Computed values

PaTlO$_{3}$ [Pm-3m] by HSE -> computed band-gap energy 4.1 eV
CdAgSeF [Pmma] by r²SCAN -> average volume per atom 20 Å^3/atom
BaZrTeO6 [P-31c], (0001) surface by r²SCAN (remark: may be polar) -> surface energy γ 1.7 J/m2
Li$_{4}$Ge$_{3}$SiO$_{10}$ [P1] by DD-RSH-CAM with spin-orbit coupling -> computed band-gap energy 8.6 eV
RhYGe$_{2}$(001) surface [Cmcm] by r²SCAN -> surface energy γ 1.1 J/m2
NiCr2Te4 [Fd-3m], (111) surface by r²SCAN -> surface energy γ 0.5 J/m2
Ca2LaGeN [P4/mmm], (101) surface by r²SCAN -> work function Φ 1.8 eV
tetrapotassium pyrophosphate (K$_{4}$P$_{2}$O$_{7}$) [P6$_{3}$/mmc] by r²SCAN -> clamped-ion permittivity ε$_{∞}$ computed with the r2SCAN functional 2.21
SrZnO2 [Pnma] by r²SCAN with the gap of HSE06, with independent particles -> film k at 365 nm 0.00, Re(ñ) of the film at 365 nm 2.03
BeHg$_{2}$Te$_{3}$ [Cc] by r²SCANh -> average volume per atom 30 Å^3/atom
CoCaF$_{6}$ [R-3] by Boltzmann equation in r²SCAN+U -> wave-like tunneling fraction of the lattice thermal conductivity at 300 K from the Boltzmann transport equation with r2SCAN+U 20.48 %, mean relative phonon linewidth at 300 K (r2SCAN+U) 6.2 %
Ga$_{4}$ZnCu [P4/mmm] by r²SCAN, from the Fermi surface -> average plasma frequency 7.32 eV
Tb3Mn2Co7 [R-3m] by Meep, on r²SCAN -> extinction ratio of the wire-grid polariser at a wavelength of 365 nm 28.5 dB, wire-grid transmittance T at λ = 365 nm 66 %
permingeatite (Cu$_{3}$SbSe$_{4}$) by r²SCAN -> mass density 5.77 g/cm³, ΔE vs. competing phases -6 meV atom⁻¹, atomization energy per atom 3.28 eV per atom, density of states at the Fermi energy 0.25 per eV per atom; vs expt.: density = 6 g/cm³ (298 K, pycnometric)
AlBiTeCl$_{4}$ [I-4] by r²SCAN -> formation energy per atom -1.3 eV per atom
CrOF [Pmmn] by Boltzmann equation in r²SCAN+rVV10 (remark: without scattering by spins) -> κ$_{lat}$ anisotropy (most conductive over least conductive direction) at T = 300 K in r2SCAN with a dispersion correction 14.2, lattice thermal conductivity along the least conductive direction at 300 K (BTE, r2SCAN) 6.41 W m⁻¹ K⁻¹, isotropic average of the lattice thermal conductivity tensor at 300 K (Boltzmann transport, r2SCAN meta-GGA) 47.81 W m⁻¹ K⁻¹
Sr2PdHg [P21/m] by r²SCAN+rVV10 -> mass density 6.73 g/cm³, ΔE vs. competing phases 5 meV atom⁻¹, atomization energy per atom 2.85 eV per atom, density of states at the Fermi energy 0.64 per eV per atom
Ge$_{3}$AsP$_{2}$ [C2/m] by r²SCAN+rVV10, Reuss's bound at 300 K -> K$_{R}$ (300 K, r2SCAN+rVV10) 20.2 GPa
MgAg$_{2}$GeS$_{4}$ [I-4] by r²SCAN+rVV10 -> mass density 4.15 g/cm³, ΔE vs. competing phases 18 meV atom⁻¹, atomization energy per atom 3.70 eV per atom
Ga$_{4}$SiSb$_{2}$Te(102) surface [I-42m] by r²SCAN+rVV10 -> IP 4.9 eV
TiGeO$_{4}$ [P-42$_{1}$m] by HSE -> computed band-gap energy 3.3 eV
Al$_{3}$Zr$_{5}$(111) surface [I4/mcm] by r²SCAN -> surface energy γ 1.8 J/m2
GaDy$_{3}$S$_{6}$ [Cmc2$_{1}$] by HSE (remark: 4f levels left out) -> computed direct gap E$_{g}$^dir 3.04 eV; vs expt.: band gap = 2.8 eV (powder, optical absorption edge)
barium metatantalate (BaTa$_{2}$O$_{6}$) [Fm-3m] by r²SCAN with the gap of HSE06, with independent particles -> largest principal value of the long-wavelength refractive index n$_{∞}$ 2.14, Wemple–DiDomenico oscillator energy 7.6 eV
AlBa$_{2}$LiSi$_{2}$ [Ibam] by r²SCAN+rVV10 -> mass density 3.86 g/cm³, ΔE vs. competing phases -36 meV atom⁻¹, atomization energy per atom 3.73 eV per atom, density of states at the Fermi energy 0.08 per eV per atom
NaBa4Cd3 [Pmmm] by phonons alone in r²SCAN, at 300 K -> electronic mean free path ℓ at T = 300 K calculated with r²SCAN 3.9 nm
chiolite-type Cr$_{3}$Na$_{5}$F$_{14}$ by r²SCAN+U -> rigidity modulus 29 GPa, E 71 GPa
Cu$_{2}$RaO$_{3}$ [Cmmm] by r²SCAN+U -> mass density 7.00 g/cm³, ΔE vs. competing phases 14 meV atom⁻¹
ordered Sr$_{0.5}$Ca$_{0.5}$O$_{2}$ [C2] by HSE -> computed band-gap energy 5.1 eV
ZrGeSi [Cmcm] by G0W0@r²SCAN -> inelastic lifetime τ of 2 eV electrons in the G0W0 approximation 13.6 fs, λ$_{IMFP}$ of electrons at an energy of 2 eV (G0W0) 7.9 nm, λ$_{IMFP}$ of electrons at an energy of 5 eV (G0W0) 1.2 nm, G0W0 hole lifetime at 2 eV 16.7 fs, hot-hole inelastic mean free path λ$_{h}$ at 2 eV from one-shot GW 7.9 nm
Co$_{3}$Fe$_{2}$Si(110) surface [Cmmm] by r²SCAN -> work function Φ 4.7 eV
Hg6Tl [P4/mmm] by r²SCAN -> average volume per atom 29 Å^3/atom